compound; functional; volume [Å³ per atom]; experiment
trigonal V6C5; DFT-r2SCAN; 9.7; volume 9.79 Å³/atom (diffraction)